GGA-PBEsol run on ScTiLa2O6 (space group R-3, no. 148) finished: mass density = 6.168 g/cm³, mean nearest-neighbour (NN) spacing = 2.089 Å, a-axis lattice constant = 5.702 Å, c-axis lattice parameter = 13.39 Å, average Sc-site bond length (6 nearest neighbors) = 2.079 Å
GGA-PBE run on Ru3O8 (space group Cmmm, no. 65) finished: mass density = 5.840 g/cm³, mean nearest-neighbour (NN) spacing = 1.891 Å, a-axis lattice constant = 6.264 Å, unit cell dimension b = 10.61 Å, c-axis lattice parameter = 3.688 Å, d_avg (Ru site to first-shell neighbours) = 1.969 Å
r²SCAN run on InCu (space group R-3m, no. 166) finished: mass density = 8.319 g/cm³, mean nearest-neighbour (NN) spacing = 2.767 Å, a-axis lattice constant = 3.133 Å, c-axis lattice parameter = 12.56 Å, shortest Cu–X distance (X any atom) = 2.767 Å
GGA-PBEsol run on SiSe2 (space group P3121) finished: mass density = 4.161 g/cm³, mean nearest-neighbour (NN) spacing = 2.303 Å, a-axis lattice constant = 5.978 Å, c-axis lattice parameter = 7.198 Å, average Se-site bond length (2 nearest neighbors) = 2.305 Å; vs measured: SiSe2 (phase not stated): density 3.665 g/cm³
GGA-PBEsol run on GaCuRu (space group I4mm, no. 107) finished: mass density = 10.04 g/cm³, mean nearest-neighbour (NN) spacing = 2.534 Å, a-axis lattice constant = 2.983 Å, c-axis lattice parameter = 8.714 Å, average Ga-site bond length (8 nearest neighbors) = 2.537 Å
GGA-PBEsol run on GeInSbSe4 (space group I-4m2, no. 119) finished: mass density = 5.978 g/cm³, mean nearest-neighbour (NN) spacing = 2.700 Å, a-axis lattice constant = 5.643 Å, c-axis lattice parameter = 10.91 Å, average In-site bond length (6 nearest neighbors) = 2.782 Å
GGA-PBE run on copper scandium oxide (space group P4/mmm, no. 123) finished: mass density = 5.433 g/cm³, mean nearest-neighbour (NN) spacing = 2.056 Å, a-axis lattice constant = 3.877 Å, c-axis lattice parameter = 2.857 Å, average Sc-site bond length (4 nearest neighbors) = 2.408 Å
GGA-PBE run on Zn3Cs2N2Te (space group P6/mmm, no. 191) finished: mass density = 4.082 g/cm³, mean nearest-neighbour (NN) spacing = 2.502 Å, a-axis lattice constant = 6.407 Å, c-axis lattice parameter = 7.065 Å, average Te-site bond length (6 nearest neighbors) = 3.699 Å
GGA-PBE run on NiAuPtFe (space group Pmmm, no. 47) (remark: not the ground state) finished: mass density = 14.72 g/cm³, mean nearest-neighbour (NN) spacing = 2.674 Å, a-axis lattice constant = 3.741 Å, unit cell dimension b = 3.823 Å, c-axis lattice parameter = 3.997 Å, average Au-site bond length (12 nearest neighbors) = 2.726 Å
GGA-PBE run on cubic Sc2O3 (space group Ia-3) finished: mass density = 3.783 g/cm³, mean nearest-neighbour (NN) spacing = 2.100 Å, a-axis lattice constant = 9.894 Å, average Sc-site bond length (6 nearest neighbors) = 2.132 Å; vs measured: density 3.864 g/cm³ (cubic, 298 K), a = 9.849 Å (cubic C-type (bixbyite))
GGA-PBE run on HfZrSe4 (space group I41/a) finished: mass density = 6.646 g/cm³, mean nearest-neighbour (NN) spacing = 2.624 Å, a-axis lattice constant = 6.561 Å, c-axis lattice parameter = 13.59 Å, average Se-site bond length (2 nearest neighbors) = 2.683 Å
r²SCAN run on Sc3TiO6 (space group P-62m) finished: mass density = 3.268 g/cm³, mean nearest-neighbour (NN) spacing = 1.969 Å, a-axis lattice constant = 6.343 Å, c-axis lattice parameter = 4.066 Å, average Sc-site bond length (5 nearest neighbors) = 2.101 Å
GGA-PBE run on rutile GeO2 (space group P42/mnm) finished: mass density = 6.009 g/cm³, mean nearest-neighbour (NN) spacing = 1.892 Å, a-axis lattice constant = 4.470 Å, c-axis lattice parameter = 2.894 Å, average Ge-site bond length (6 nearest neighbors) = 1.909 Å; vs measured: density 6.279 g/cm³ (rutile structure, 298 K), a = 4.4, c = 2.9 Å (tetragonal)
GGA-PBE run on half-Heusler PtTiGe (space group F-43m, no. 216), +2.4% uniaxial strain along [001] finished: mass density = 9.709 g/cm³, mean nearest-neighbour (NN) spacing = 2.598 Å, shortest Ti–neighbor distance in the first coordination shell = 2.598 Å, longest Ti bond length in the first coordination shell = 2.598 Å, average strain perpendicular to the loading direction = -0.903 %
r2SCAN+D3(BJ) run on W2S3Se (space group P-6m2), P-6m2 order with 20% unlike pairs finished: mass density = 8.086 g/cm³, mean nearest-neighbour (NN) spacing = 2.427 Å, a-axis lattice constant = 3.200 Å, c-axis lattice parameter = 25.14 Å
GGA-PBEsol run on NiIrGeSi (space group Pm, no. 6) finished: mass density = 10.53 g/cm³, mean nearest-neighbour (NN) spacing = 2.372 Å, a-axis lattice constant = 5.221 Å, unit cell dimension b = 3.523 Å, c-axis lattice parameter = 6.031 Å, conventional unit cell angle β = 90.12 °
GGA-PBEsol run on PbZrSr2O6 (space group I4/m, no. 87) finished: mass density = 6.680 g/cm³, mean nearest-neighbour (NN) spacing = 2.183 Å, a-axis lattice constant = 5.797 Å, c-axis lattice parameter = 8.428 Å, shortest Pb–X distance (X any atom) = 2.151 Å
GGA-PBE run on Mn2Ta2O7 (space group Fd-3m), +1.6% biaxial strain in the (001) plane (remark: not the ground state) finished: mass density = 6.862 g/cm³, mean nearest-neighbour (NN) spacing = 2.056 Å, shortest Mn–neighbor distance in the first coordination shell = 2.256 Å, longest Mn bond length in the first coordination shell = 2.256 Å, strain perpendicular to the (001) plane = -1.057 %
r²SCAN run on ScTlSe2 (space group R-3m, no. 166) finished: mass density = 6.449 g/cm³, mean nearest-neighbour (NN) spacing = 2.872 Å, a-axis lattice constant = 3.963 Å, c-axis lattice parameter = 23.13 Å, average Sc-site bond length (6 nearest neighbors) = 2.735 Å; vs measured: a = 3.937, c = 23.194 Å (powder)
GGA-PBEsol run on ordered In0.25Al0.75Sb0.25As0.75 (space group Cm, no. 8) finished: mass density = 4.400 g/cm³, mean nearest-neighbour (NN) spacing = 2.505 Å, a-axis lattice constant = 8.333 Å, unit cell dimension b = 8.353 Å, c-axis lattice parameter = 7.189 Å, conventional unit cell angle β = 125.1 °
GGA-PBEsol run on Ti2MgBaO6 (space group R3m, no. 160) finished: mass density = 4.778 g/cm³, mean nearest-neighbour (NN) spacing = 1.957 Å, a-axis lattice constant = 5.520 Å, c-axis lattice parameter = 13.96 Å, average Mg-site bond length (12 nearest neighbors) = 2.732 Å
GGA-PBEsol run on Cs2NaCuO2 (space group C2/m) finished: mass density = 3.596 g/cm³, mean nearest-neighbour (NN) spacing = 2.208 Å, a-axis lattice constant = 12.97 Å, unit cell dimension b = 5.239 Å, c-axis lattice parameter = 5.659 Å, conventional unit cell angle β = 112.7 °
GGA-PBE run on tetragonal BaTiO3 (space group P4mm) finished: mass density = 5.734 g/cm³, mean nearest-neighbour (NN) spacing = 2.093 Å, a-axis lattice constant = 3.996 Å, c-axis lattice parameter = 4.228 Å, average Ba-site bond length (8 nearest neighbors) = 2.827 Å; vs measured: density 6.02 g/cm³ (300 K), a = 3.99, c = 4.03 Å (tetragonal perovskite)
r²SCAN run on Ni2RuSi6 (space group P-3m1, no. 164) finished: mass density = 5.260 g/cm³, mean nearest-neighbour (NN) spacing = 2.345 Å, a-axis lattice constant = 3.848 Å, c-axis lattice parameter = 9.526 Å, average Ni-site bond length (8 nearest neighbors) = 2.346 Å